Simulation summary

| compound | symmetry | system | method | remark | ω_max(Γ) [cm⁻¹] | experiment |
|---|---|---|---|---|---|---|
| Tl₂SiSe₃ | P1̄, no. 2 | -0.8% (001) biaxial strain | HSE06 | without LO-TO splitting | 465 | - |
| tungsten zirconium carbide (WZr₃C₄) | Amm2, no. 38 | - | PET-OMAD-S (machine-learned potential) | without LO-TO splitting | 744 | - |
| ordered SnZnSe₁.₅Te₀.₅ | Cm, no. 8 | - | PET-OMAD-S (machine-learned potential) | without LO-TO splitting | 214 | - |
| cesium rubidium magnesium hydride (Cs₂RbMg₃H₉) | R3̄m, no. 166 | -3% strain along [112̄0], no Poisson relaxation | r2SCAN | without LO-TO splitting | 1304 | - |
| Rh2O3(II)-type In₂O₃ | - | +1.5% (010) biaxial strain | r2SCAN | without LO-TO splitting | 600 | unstrained In2O3 (cubic bixbyite, Ia-3): highest zone-centre phonon 636.2 cm⁻¹ (single crystal, 10 K, Raman spectroscopy) |
| Sb2SnSe5 | P1 | -2.4% biaxial strain in the (001) plane, other dimensions held | r2SCAN+D3(BJ) | without LO-TO splitting | 253 | - |
| ordered Sc₀.₅In₀.₂₅Ga₀.₂₅N | Pm, no. 6 | - | PBE0 | without LO-TO splitting | 662 | - |
| Ca₂YMg₃ intermetallic | P4/mmm, no. 123 | - | PBEsol | without LO-TO splitting | 215 | - |
| CaMgAgAuGa | C222₁, no. 20 | - | PET-OMAD-S (machine-learned potential) | without LO-TO splitting | 261 | - |
| Pt₅Au intermetallic | P4/mmm, no. 123 | at a pressure of 10 GPa | HSE06 | without LO-TO splitting | 210 | - |
| potassium platinum sulfide (K₂PtS₂) | Cmc2₁, no. 36 | at a pressure of 1 GPa | PBEsol | without LO-TO splitting | 358 | - |
| mercury hafnium titanium nitride (Hg₃HfTi₂N₆) | C2/m, no. 12 | - | HSE06 | without LO-TO splitting | 768 | - |
| cesium rubidium lithium fluoride (CsRbLi₄F₆) | Cmmm, no. 65 | - | PBEsol | without LO-TO splitting | 442 | - |
| AsSI | C2/m, no. 12 | - | rVV10 | without LO-TO splitting | 337 | - |
| Au₂PSe₄ | I4̄2m, no. 121 | - | PBEsol | without LO-TO splitting | 370 | - |
| Ta₈MnMo intermetallic | P1̄, no. 2 | at a pressure of 10 GPa | MACE-MPA-0 (machine-learned potential) | without LO-TO splitting | 248 | - |
| ordered GeS₀.₅Se₀.₅Te | C2, no. 5 | - | PBEsol | without LO-TO splitting | 351 | - |
| V₈Ir intermetallic | I4/mmm, no. 139 | - | MACE-MPA-0 (machine-learned potential) | without LO-TO splitting | 287 | - |
| Ti₂Pt₂NiCuAl₂ | P4̄m2, no. 115 | - | HSE06 | without LO-TO splitting | 345 | - |
| ordered Ge₀.₆₂₅Si₀.₃₇₅ | P4̄3m, no. 215 | - | PBEsol | without LO-TO splitting | 400 | - |
| Sc₉Hf₂Zr intermetallic | Immm, no. 71 | under uniaxial strain of -0.75% in the [010] direction | PBEsol | without LO-TO splitting | 209 | - |
| hafnium selenide (HfSe₃) | P2₁/m, no. 11 | - | optB88-vdW | doubtful: the smearing may have much effect on the result; without LO-TO splitting | 267 | highest zone-centre phonon 296 cm⁻¹ (Ag diatomic Se-Se stretch, Raman) |
| L12 VPd₃ | - | under uniaxial strain of +1.5% in the [111] direction | PET-OMat-S (machine-learned potential) | not the ground state; without LO-TO splitting | 212 | - |
| Be₂Zn₃Se₄Te | Imm2, no. 44 | - | PBEsol | without LO-TO splitting | 527 | - |
| ordered Hf₂In₀.₅Al₀.₅ | P6̄m2, no. 187 | - | PBEsol | without LO-TO splitting | 277 | - |
| lithium strontium arsenide (LiSrAs) | P6̄m2, no. 187 | - | LDA | without LO-TO splitting | 420 | - |
| zirconium arsenide (Zr₂As) | I4/mmm, no. 139 | under uniaxial strain of -1% in the [001] direction | PET-OMAD-S (machine-learned potential) | without LO-TO splitting | 278 | - |
| indium sulfide (In₂S₃) | R3̄m, no. 166 | - | LDA | without LO-TO splitting | 293 | In2S3 (beta, I41/amd): highest zone-centre phonon 368 cm⁻¹ (300 K, Raman) |
| galena (PbS) | - | applied [110]–[001] shear of +3% | LDA | without LO-TO splitting | 84 | unstrained PbS (Fm-3m): highest zone-centre phonon 65 cm⁻¹ (at 300 K) |
| Mg2CdHgSe4 | Pm | - | SevenNet-0 (machine-learned potential) | without LO-TO splitting | 259 | - |
| lanthanum platinum telluride (LaPtTe) | P6̄m2, no. 187 | - | PBEsol | without LO-TO splitting | 183 | - |
| ordered Mg₀.₆Zn₀.₄Se | I4̄m2, no. 119 | - | r2SCAN | without LO-TO splitting | 345 | - |